* As3 Sn4 (R3̄m): GGA-PBE theoretical band gap Eg 0.00 eV [expt.: band gap = 0 eV (laitakarite type, a metal, no gap)]
* cubic zinc(II) selenide, +3% biaxial (111) strain at constant perpendicular cell length: GW (G0W0 from PBE) theoretical band gap Eg 1.70 eV [expt.: unstrained ZnSe (F-43m): band gap = 2.8 eV (0 K)]
* Ba2 O6 Sc1 Ta1 (P4/mmm): GGA-PBEsol minimum optical phonon frequency ω_min at the Γ point (imaginary modes negative) -48.75 cm^-1
* chalcopyrite AgGaSe2 (I-42d): GGA-PBE mean atomic volume 25.8 Å3/atom [expt.: volume = 24.42 Å³/atom (diffraction)]
* zirconium oxysulfide (F4̄3m): r²SCAN CBM effective mass 0.54 m_0
* aluminium oxide (R3m), uniaxially strained by +2.4% along [0001]: GLLB-SC theoretical direct band gap 7.257 eV [expt.: unstrained Al2O3 (α, R-3c): band gap = 8.7 eV (single crystal)]
* GeSb2Te4, sheet, +0.75% biaxial strain in its plane: GGA-PBEsol theoretical direct band gap 0.506 eV
* Hf1 S1 Se1 (P3m1): PET-OMAD-S+D3(BJ) (machine-learned potential) elastic stiffness coefficient c44 21.49 GPa
* Ba2PbSnSe6 (P4/mmm): GGA-PBE (remark: doubtful) D(E) averaged from about 0.2 eV below to about 0.2 eV above EF 0.678 states/eV per atom
* hexagonal-diamond germanium (P6₃/mmc), uniaxially strained by +2.4% along [112̄0]: r²SCAN mean atomic volume 23.2 Å3/atom [expt.: unstrained Ge (Fd-3m): volume = 22.64 Å³/atom (298 K, diffraction)]
* Fe3Si (Pm-3m): GGA-PBE mass density 7.132 g/cc, ⟨dNN⟩ 2.525 Å, length of lattice vector a 3.571 Å, mean Si-site bond distance (CN = 12) 2.525 Å [expt.: Fe3Si (Fm-3m): density = 7.24 g/cm³ (X-ray)]
* CaPbZr2O6 (P4/mmm): GGA-PBE theoretical band gap Eg 3.17 eV
* TiTaAl6 (P4/mmm), +0.5% biaxial strain in the (001) plane: EAM (force field) mean atomic volume 16.8 Å3/atom
* S8 V1 W3 (P6̄m2): GGA-PBE magnetic moment per atom 0.06 μB per atom
* ordered WSe₀.₅Te₁.₅ (P3m1), (0001) biaxial strain, ε = -0.8%: PBE+D3(BJ) (0001) out-of-plane strain 0.349 %
* zinc pyroarsenate (C2/m), same cell size and shape as Zn₂V₂O₇: HSE theoretical band gap Eg 3.37 eV
* Ta2SiGe (Pmm2): r²SCAN mean atomic volume 16.3 Å3/atom
* vanadium(III) oxybromide, 2D sheet, both in-plane lattice constants changed by +0.75%: r²SCAN magnetic moment per atom 0.67 μB per atom
* C2 Si2 Sn1 Ti1 (P3m1), at a pressure of 8 GPa: GGA-PBEsol length of lattice vector a 3.038 Å, unit-cell edge length c 10.08 Å, mass density 5.083 g/cc, ⟨dNN⟩ 2.031 Å, shortest C nearest-neighbour distance 1.851 Å, maximum first-shell bond length around carbon 1.876 Å
* tin antimonide (P6/mmm), at a pressure of 6 GPa: r²SCAN (remark: without LO-TO splitting) ω_max(Γ) 163 cm^-1
* Al1 N5 Sc2 Y2 (R3m), +2.25% biaxial (0001) strain at constant perpendicular cell length: GGA-PBEsol (remark: doubtful: the gap is so narrow that the bands may be crossed or inverted) theoretical band gap Eg 0.12 eV
* B2 NiSi (Pm-3m): SCAN (remark: without LO-TO splitting) ω_max(Γ) 174 cm^-1 [expt.: NiSi (Pnma): highest zone-centre phonon = 398 cm⁻¹ (film, Raman scattering at room temperature)]
* Al4 Ir1 Ni1 Ru2 (R3̄m): LDA D(E) averaged from about 0.2 eV below to about 0.2 eV above EF 0.175 states/eV per atom
* ordered Sn₀.₅Si₀.₅S₀.₅Se₁.₅, 2D sheet, both in-plane lattice constants changed by +2.4%: GGA-PBEsol (remark: doubtful: the gap is so narrow that the bands may be crossed or inverted) theoretical direct band gap 0.610 eV
* InAlO3 (R32), +1.5% uniaxial strain along [0001]: r²SCAN mean atomic volume 10.6 Å3/atom
* L12 Pt3Ni (Pm-3m): SevenNet-0 (machine-learned potential) bulk modulus B 241 GPa
* As2 Pb1 Si1 (R3m), (0001) biaxial strain, ε = +0.75%: PBE+D3(BJ) mean atomic volume 28.6 Å3/atom
* theta-Ga₂Cu (P4/mmm): GGA-PBEsol D(E) averaged from about 0.2 eV below to about 0.2 eV above EF 0.316 states/eV per atom, Fermi velocity averaged over the Fermi surface 10.84 10⁵ m/s, shear modulus (VRH average) 31.20 GPa, Young's modulus E in the Hill approximation 83.14 GPa, elastic stiffness coefficient c11 145.8 GPa, elastic stiffness coefficient c12 22.65 GPa
* Cr1 Cs1 O8 Sn3 (Cm): PBE+U heat of formation -2.14 eV/atom
* ordered Rb₀.₅Li₀.₅TaO₃ (Pmm2), +2% uniaxial deformation along [100], cell otherwise fixed: GGA-PBEsol CBM effective mass 0.48 m_0
* Bi1 I2 S2 Sb1 (Pmn2₁), uniaxially strained by +1.5% along [100]: PBE+D3(BJ) minimum optical phonon frequency ω_min at the Γ point (imaginary modes negative) 28.62 cm^-1
* ordered Si₀.₅Ge₀.₅ (P3m1), (0001) biaxial strain, ε = +1.6%: GFN1-xTB (tight binding) mean atomic volume 23.6 Å3/atom